Calculated properties

According to SCAN+rVV10, the (10-10) Pb₂SnS₂Te surface in P-3m1, #164 (7.4 Å thick) has an electron affinity χ of 3.91 eV. At the PET-MAD-S 1.6 (machine-learned potential) level, Pd₄Cu₃In₂ in C2/m, #12 shows a Voigt–Reuss–Hill shear modulus of 37.05 GPa, a Hill-averaged Young's modulus of 101.2 GPa, a highest Γ-point phonon frequency of the simulation cell of 198.5 cm⁻¹, a ν (Hill average) of 0.366, a polycrystalline longitudinal sound velocity of 4.087 km s⁻¹ and a speed of sound (shear waves, polycrystal) of 1.880 km s⁻¹. According to DD-RSH-CAM, a neutral Ti vacancy (VTi) in Zn₂TiO₄ (dizinc titanate) in Imma, #74 (28-atom supercell) has a calculated HOMO-LUMO gap of 0.000 eV, a total magnetic moment per cell of 4 μ_B and a largest atomic spin magnetic moment of 0.780 μ_B. According to HSE06, the (010) MgCu₂SiSSe₃ surface in Cm, #8 (4.0 Å thick) has a VBM depth below vacuum of 6.17 eV. According to r2SCAN, the (100) SrCaGe surface in P4/nmm, #129 (12.2 Å thick) has an average nearest-neighbor distance ⟨dNN⟩ of 2.995 Å, a slab thickness between the outermost nuclei of 10.75 Å and a shortest interatomic distance of 2.856 Å. At the vdW-DF2 level, Sc8Te in P-62m (remark: doubtful: it includes the strain energy of another functional's geometry) shows a heat of formation of -0.21 eV per atom. According to OFR2, a Ge dopant on an As site (GeAs) (site 1 of 2) in K₂Mo₃As₃ in P-6m2, #187 (1/12 substitution) (remark: doubtful: it includes the strain energy of another functional's geometry) has a substitutional energy of 1.17 eV. At the r2SCAN level, neutral interstitial Pd (Pdᵢ) in Pd₈AuSn₆ in R-3, #148 (30-atom simulation cell, with respect to the elemental phases) shows a defect formation energy of -0.73 eV. At the r²SCAN+rVV10 level, In12Se3S in R-3m (remark: doubtful: it includes the strain energy of another functional's geometry) shows an alloy formation enthalpy from the R-3m parent compounds In₃Se and In₃S of 1.944 meV atom⁻¹. According to SG4, an Al dopant on a Si site (AlSi) (site 1 of 3) in Sr₄GaSi₃ in Pmm2, #25 (1/12 substitution) has a density of electronic states g(E) within roughly 0.4 eV on either side of the Fermi level of 0.462 states/eV per atom. According to r2SCAN, Cs₄TeSeO₈ in Cmmm, #65 has a conduction-band effective mass of 0.70 m_e. According to optB88-vdW, Pt2Te2Se3S5 in P1 (remark: doubtful: the gap is so narrow that the bands may be inverted) has a direction-averaged hole mass mh (harmonic mean) of 0.697 m_e. According to r²SCAN+SOC, the (110) Mg₄La₅Al surface in P4/mmm, #123 (8.2 Å thick) (remark: doubtful: it includes the strain energy of another functional's geometry) has a surface energy σ of 0.82 J/m². At the HSE06 level, the (001) Mn₅Ga₆ surface in Immm, #71 (5.9 Å thick) shows a total magnetic moment per atom of 1.79 μ_B/atom. According to PBEsol, a Ge dopant on an Al site (GeAl) in MoCuAl₄ in I4/mmm, #139 (1/16 substitution) has a substitutional energy of 0.24 eV. According to r2SCAN, Ag2CuAl in C2/m has a ρ of 8.387 g/cm^3, an average nearest-neighbor distance ⟨dNN⟩ of 2.769 Å and a mean separation ⟨d⟩ between aluminum and its 12 closest neighbors of 2.778 Å. According to PBEsol, the (10-10) U₂Ni₃Al surface in P6₃/mmc, #194 (8.9 Å thick) has a total magnetic moment per atom of 0.28 μ_B/atom. According to r²SCAN+D3(BJ)-ATM, a Sb dopant on a Se site (SbSe) (site 6 of 7) in Sn₃GeSSe₇ in Cm, #8 (1/21 substitution) has a substitutional energy of 1.90 eV. According to SevenNet-l3i5 (machine-learned potential), La2CuSn6 in Amm2 has a volume of 27.4 Å3/atom. According to PBEsol, the (10-10) Y₂Pt₄InAl surface in P-3m1, #164 (7.7 Å thick) (remark: doubtful) has a density of electronic states g(E) within roughly 0.2 eV on either side of the Fermi level of 0.486 states/eV per atom. At the BEEF-vdW level, a Sb dopant on a Cu site (SbCu) in cupric molybdate-III (1/4 substitution) (remark: not the ground state; doubtful: it includes the strain energy of another functional's geometry) shows a substitutional energy of -1.80 eV. According to WC, ZnCu₄NiSe₈ in R3m, #160 (remark: doubtful: it includes the strain energy of another functional's geometry) has a heat of formation of -0.04 eV per atom. According to WC, a neutral Na vacancy (site 1 of 2) in Na2SrPbCl6 in R3 (40-atom cell) (remark: doubtful: the moment doesn't fit the electron count, so bands are partly filled on this k-mesh) has a total magnetic moment per cell of 0.897 μ_B and a largest atomic spin magnetic moment of 0.040 μ_B. At the HSE06 level, the (11-20) WC-type hafnium monosulfide surface (10.1 Å thick) (remark: doubtful: it includes the strain energy of another functional's geometry) shows a surface energy σ of 2.10 J/m². According to PBEsol+DMFT, an Ag dopant on a Rh site (AgRh) in RhAl₅ in I4/mcm, #140 (12.5% Ag substitution) has a largest screened d-shell local moment in the paramagnetic phase of 0.014 μ_B and a largest instantaneous d-shell moment m_inst of 1.112 μ_B. According to PBEsol, a Cr dopant on a B site (CrB) (site 2 of 4) in β-B₃Si (1/24 substitution) has a calculated largest eigenvalue gap in the neighborhood of the Fermi level of 0.214 eV and a calculated HOMO-LUMO gap of 0.214 eV. Experiment gives undoped B3Si (Imma) a band gap of 2.0 eV (diffuse reflectance). At the rev-vdW-DF2 level, a Co dopant on a Fe site (CoFe) in HfFeAl₅ in P4/mmm, #123 (1/4 substitution) shows a density of electronic states g(E) within roughly 0.4 eV on either side of the Fermi level of 0.384 states/eV per atom. At the MACE-MPA-0 (machine-learned potential) level, CdSnPAs in I2₁2₁2₁, #24 shows a compression modulus of 55 GPa. At the HISS level, the (001) CsHg₂GaSe₄ surface in I222, #23 (13.7 Å thick) shows a calculated VBM–CBM gap of 2.90 eV. At the r2SCAN level, the (10-10) IrRhPd surface in P-3m1, #164 (9.4 Å thick) shows a WF of 5.07 eV. According to PBEsol+DMFT, a Cu dopant on a Zn site (CuZn) in ZnIn₂S₂Se₂ in P1, #1 (1/5 substitution) has a largest screened d-shell local moment in the paramagnetic phase of 0.011 μ_B and a largest instantaneous d-shell moment m_inst of 0.222 μ_B. According to HSE06, neutral antisite Cl on the Os sublattice (ClOs) in OsTlCl₆ in R-3m, #166 (32-atom supercell) has a calculated largest eigenvalue gap in the neighborhood of the Fermi level of 1.866 eV, a calculated HOMO-LUMO gap of 1.866 eV, a total magnetic moment per cell of 3 μ_B and a largest atomic spin magnetic moment of 2.145 μ_B.